formula & space group & system & theory & cell volume per atom [Å³/atom] & experiment \\
\hline
rock salt zirconium(IV) carbide & - & - & PET-MAD-S 1.6 (machine-learned potential) & 13.2 & volume 12.98 Å³/atom (298 K, diffraction) \\
Ruddlesden-Popper distrontium stannate & I4/mmm & +2% equibiaxial strain in (100) & PET-OMAD-S (machine-learned potential) & 15.2 & - \\